First-principles data

LiTiPdAl in F-43m, no. 216
functional: BEEF-vdW
average volume per atom: 14.7 Å³ per atom

chalcopyrite ZnGeP2 in I-42d
functional: HSE
average volume per atom: 20.1 Å³ per atom
observed: volume = 20.05 Å³/atom (diffraction)

NaAuAl<sub>2</sub>Se<sub>4</sub> in I-4, no. 82
functional: GGA-PBEsol
average volume per atom: 24.9 Å³ per atom

TiMoS<sub>4</sub> in R3m, no. 160, -0.8% axial strain in the [1-100] direction
functional: rVV10
average volume per atom: 18.8 Å³ per atom

CoCN2 in P63/mmc
functional: HSE
average volume per atom: 8.8 Å³ per atom

TiMo<sub>3</sub> in Immm, no. 71
functional: BEEF-vdW
average volume per atom: 15.8 Å³ per atom

LaAuZn3 in I4mm
functional: r²SCAN
average volume per atom: 20.1 Å³ per atom

TaV<sub>3</sub>Rh<sub>4</sub> in I4/mmm, no. 139
functional: HSE
average volume per atom: 13.8 Å³ per atom

KNa<sub>2</sub>Au<sub>3</sub>SbAs in R3m, no. 160
functional: HSE
average volume per atom: 25.9 Å³ per atom

HfMoZrCN<sub>2</sub> in Cmcm, no. 63
functional: r²SCAN
average volume per atom: 11.5 Å³ per atom

CuNb2Sb3 in P-4m2, -1.5% uniaxial strain along [001]
functional: PET-MAD-S 1.6 (machine-learned potential)
average volume per atom: 19.8 Å³ per atom

Ag<sub>2</sub>CuSn in Pmmm, no. 47
functional: GGA-PBEsol
average volume per atom: 16.8 Å³ per atom

Cu<sub>2</sub>GeTe<sub>3</sub> in Imm2, no. 44
functional: r²SCAN
average volume per atom: 26.8 Å³ per atom

BaAg<sub>2</sub>Ge<sub>3</sub> in P6/mmm, no. 191
functional: PET-OMat-S (machine-learned potential)
average volume per atom: 23.0 Å³ per atom

NbS in I4<sub>1</sub>md, no. 109
functional: GGA-PBEsol
average volume per atom: 15.2 Å³ per atom
observed: NbS (P-6m2): volume = 15.55 Å³/atom (diffraction)

MgZn<sub>2</sub>O<sub>3</sub> in P3m1, no. 156, at a pressure of 5 GPa
functional: vdW-DF-C09
average volume per atom: 11.6 Å³ per atom